At the DFT (PBEsol) level, fluorite-type PtGa2 in Fm-3m (at 2 GPa) shows a density of states within about 0.2 eV of the Fermi level of 0.369 states/eV per atom, a mean Fermi velocity of 10.84 10⁵ m/s, a Drude plasma energy (mean over directions) of 8.337 eV and a resistivity times mean free path, ρλ (mean over directions) of 8.027 10⁻¹⁶ Ω m².
According to SCAN, tetragonal AuTa in P4/mmm, #123 has a density of states within about 0.2 eV of the Fermi level of 0.576 states/eV per atom and a mean Fermi velocity of 7.123 10⁵ m/s.
According to r2SCAN meta-GGA, AlB2-type magnesium diboride (-0.8% biaxial strain in the (11-20) plane) has a density of states within about 0.2 eV of the Fermi level of 0.218 states/eV per atom, a mean Fermi velocity of 8.756 10⁵ m/s, a Drude plasma energy (mean over directions) of 7.180 eV, a resistivity times mean free path, ρλ (mean over directions) of 9.146 10⁻¹⁶ Ω m², an energy relative to the unstrained cell of 1.489 meV/atom and a mean in-plane stress, positive in tension of -3.248 GPa. Experimentally, MgB2 (P6/mmm) has a plasma energy of 6.3 eV (roughly, along c, from the spectral weight below 1.7 eV, at room temperature, by ellipsometry and reflectivity, on a single crystal).
At the WC level, tetragonal CoNiSn$_2$ in P4/mmm, #123 shows a density of states within about 0.2 eV of the Fermi level of 0.667 states/eV per atom and a mean Fermi velocity of 3.766 10⁵ m/s.
According to r2SCAN meta-GGA, hexagonal ZrRuNb$_2$N$_4$ in P$\bar{6}$m2, #187 (on the lattice of ZrTaNb2N4) (remark: doubtful) has a density of states within about 0.2 eV of the Fermi level of 0.527 states/eV per atom.
At the WC level, cubic AlGa$_2$ in Fm$\bar{3}$m, #225 (remark: doubtful) shows a density of states within about 0.2 eV of the Fermi level of 0.424 states/eV per atom and a mean Fermi velocity of 12.29 10⁵ m/s.
According to DFT (PBEsol), rock-salt ZrC in Fm-3m (-1.5% biaxial strain in the (001) plane) has a density of states within about 0.2 eV of the Fermi level of 0.149 states/eV per atom, a Drude plasma energy (mean over directions) of 3.250 eV, a Drude plasma energy (in the basal plane) of 3.278 eV, a Drude plasma energy (along c) of 3.194 eV, a resistivity times mean free path, ρλ (mean over directions) of 30.23 10⁻¹⁶ Ω m² and a resistivity times mean free path, ρλ (in the basal plane) of 30.19 10⁻¹⁶ Ω m².
At the vdW-DF level, CsCl-type LaTl in Pm-3m shows a density of states within about 0.2 eV of the Fermi level of 0.933 states/eV per atom and a mean Fermi velocity of 3.062 10⁵ m/s.
According to DFT (PBEsol), B2 RuTi in Pm$\bar{3}$m, #221 has a density of states within about 0.2 eV of the Fermi level of 0.253 states/eV per atom, a mean Fermi velocity of 7.357 10⁵ m/s, a Drude plasma energy (mean over directions) of 4.966 eV and a resistivity times mean free path, ρλ (mean over directions) of 14.53 10⁻¹⁶ Ω m².
At the r2SCAN meta-GGA level, RhO2 in P42/mnm (at 3 GPa) shows a density of states within about 0.2 eV of the Fermi level of 0.601 states/eV per atom, a Drude plasma energy (mean over directions) of 3.740 eV, a Drude plasma energy (in the basal plane) of 3.929 eV, a Drude plasma energy (along c) of 3.330 eV, a resistivity times mean free path, ρλ (mean over directions) of 11.04 10⁻¹⁶ Ω m² and a resistivity times mean free path, ρλ (in the basal plane) of 10.52 10⁻¹⁶ Ω m².
At the r2SCAN meta-GGA level, A15 V3Si in Pm-3n shows a density of states within about 0.2 eV of the Fermi level of 1.437 states/eV per atom.
At the r2SCAN meta-GGA level, CaF2-type cobalt disilicide (at 20 GPa) shows a density of states within about 0.2 eV of the Fermi level of 0.294 states/eV per atom, a mean Fermi velocity of 8.327 10⁵ m/s, a Drude plasma energy (mean over directions) of 6.921 eV and a resistivity times mean free path, ρλ (mean over directions) of 8.848 10⁻¹⁶ Ω m². In experiments on CoSi2 (Fm-3m) at ambient pressure, the plasma energy is 5.8 eV (optical).
At the TPSS level, cubic Hf$_3$Ge in Pm$\bar{3}$n, #223 shows a density of states within about 0.2 eV of the Fermi level of 1.117 states/eV per atom.
At the DFT (PBE) level, trigonal ZrNbC$_2$ in P$\bar{3}$m1, #164 shows a density of states within about 0.2 eV of the Fermi level of 0.351 states/eV per atom and a mean Fermi velocity of 5.066 10⁵ m/s.
At the LDA (VWN) level, B1 hafnium mononitride (+3% uniaxial strain along [001]) shows a density of states within about 0.2 eV of the Fermi level of 0.311 states/eV per atom, a mean Fermi velocity of 10.59 10⁵ m/s, a Drude plasma energy (mean over directions) of 9.152 eV, a Drude plasma energy (in the basal plane) of 9.270 eV, a Drude plasma energy (along c) of 8.912 eV and a resistivity times mean free path, ρλ (mean over directions) of 6.605 10⁻¹⁶ Ω m². In the lab, HfN (Fm-3m) shows a plasma energy of 7.3 eV (film, 295 K, Drude-Lorentz fit to published optical spectra) and a plasma energy of 8.01 eV (film, 295 K, Drude-Lorentz fit to published optical spectra).
According to r2SCAN meta-GGA, NbMo2 in I4/mmm has a density of states within about 0.2 eV of the Fermi level of 0.463 states/eV per atom and a mean Fermi velocity of 7.891 10⁵ m/s.
According to LDA+SOC, tetragonal RuCuAl$_2$ in P4/mmm, #123 has a density of states within about 0.2 eV of the Fermi level of 0.301 states/eV per atom and a mean Fermi velocity of 6.574 10⁵ m/s.
At the DFT-LDA level, trigonal TaVC in P3m1, #156 shows a density of states within about 0.2 eV of the Fermi level of 0.419 states/eV per atom and a mean Fermi velocity of 2.534 10⁵ m/s.
At the r2SCAN meta-GGA level, rhombohedral ordered W$_{0.6}$Mo$_{0.4}$ in R$\bar{3}$m, #166 shows a density of states within about 0.2 eV of the Fermi level of 0.434 states/eV per atom, a Drude plasma energy (mean over directions) of 7.720 eV, a Drude plasma energy (in the basal plane) of 7.703 eV, a Drude plasma energy (along c) of 7.753 eV, a resistivity times mean free path, ρλ (mean over directions) of 7.813 10⁻¹⁶ Ω m² and a resistivity times mean free path, ρλ (in the basal plane) of 7.833 10⁻¹⁶ Ω m².
At the DFT (PBE) level, rhombohedral NbTaVC$_2$ in R3m, #160 shows a density of states within about 0.2 eV of the Fermi level of 0.391 states/eV per atom.
At the DFT-LDA level, tetragonal HfZrTiN$_3$ in I4mm, #107 shows a density of states within about 0.2 eV of the Fermi level of 0.342 states/eV per atom.
According to DFT (PBEsol), trigonal TiNbC in P3m1, #156 has a density of states within about 0.2 eV of the Fermi level of 0.967 states/eV per atom, a mean Fermi velocity of 2.630 10⁵ m/s, a Drude plasma energy (mean over directions) of 4.198 eV, a Drude plasma energy (in the basal plane) of 4.303 eV, a Drude plasma energy (along c) of 3.982 eV and a resistivity times mean free path, ρλ (mean over directions) of 8.529 10⁻¹⁶ Ω m².
According to DFT (PBE), BaSn in Cmcm has a density of states within about 0.2 eV of the Fermi level of 0.409 states/eV per atom and a mean Fermi velocity of 3.444 10⁵ m/s.
According to AM05, L12 Pt$_3$In has a density of states within about 0.2 eV of the Fermi level of 0.743 states/eV per atom and a mean Fermi velocity of 3.893 10⁵ m/s.